Computed values

crystal	space group	expt.	method	remark	result
Sr2GaSbO6	P21/c	Sr2GaSbO6 (B-site ordered tetragonal double perovskite, I4/m): band gap = 3.83 eV (powder, 300 K, diffuse reflectance)	HSE06	-	calculated direct band gap 3.25 eV; calculated energy gap including spin-orbit interaction 3.25 eV; calculated lowest direct energy gap with spin–orbit effects 3.25 eV
ZrV3B4	Pmm2	-	r2SCAN	-	mean Bader charge on zirconium atoms 1.40 e; mean Bader charge on vanadium atoms 1.01 e; mean Bader charge on boron atoms -1.11 e
Sr2InAl7	P-4m2	-	r2SCAN	-	ωp 4.18 eV; root-mean-square Fermi velocity 8.33 ×10⁵ m/s; ρ·λ 25.5 ×10⁻¹⁶ Ω m²; minimum plasma frequency 1.99 eV; ωp,max 4.92 eV; ρλ along the most favorable axis 18.8 ×10⁻¹⁶ Ω m²
LaPd4CuGa2	R-3m	-	r2SCAN	-	ε″ (interband, 3 eV) 9.7; ε″ (interband, 5 eV) 5.7
LiTlPuCl5	C2/c	-	r²SCAN+rVV10 shifted to the HSE06 gap	-	refractive index n (λ → ∞) 1.72; optical dielectric constant 2.96; index of refraction n for 589 nm light 1.75; long-wavelength birefringence 0.042; optical anisotropy Δn (589 nm) 0.041; Abbe number 41
Ba2AlPuS5	Cmc21	-	HSE06	-	calculated direct band gap 1.93 eV
Ba9Sr4Ca2	P-3m1	-	r2SCAN	-	bulk modulus of elasticity 10.1 GPa
Dy4Si3S12	P21/c	-	HSE06	4f levels left out	calculated energy gap 3.29 eV
CsMnZr6I14	Cmce	-	HSE06	-	calculated direct band gap 1.68 eV; calculated energy gap including spin-orbit interaction 1.60 eV; calculated lowest direct energy gap with spin–orbit effects 1.66 eV
K4LaPu3O12	I4/mmm	-	r²SCAN shifted to the HSE06 gap	-	refractive index n (λ → ∞) 2.12; optical dielectric constant 4.49; index of refraction n for 589 nm light 2.27; long-wavelength birefringence 0.030; optical anisotropy Δn (589 nm) 0.006; threshold energy for direct absorption of 1 per micrometer 2.58 eV
Sr4Ag2Au5	P2/m	-	r2SCAN	-	principal EFG component Vzz at the Ag site 10.8 ×10²¹ V/m²; η of the EFG at Ag 0.28
Li3Mg5SnAs3	R3m	-	r2SCAN	-	heat of formation -0.70 eV per atom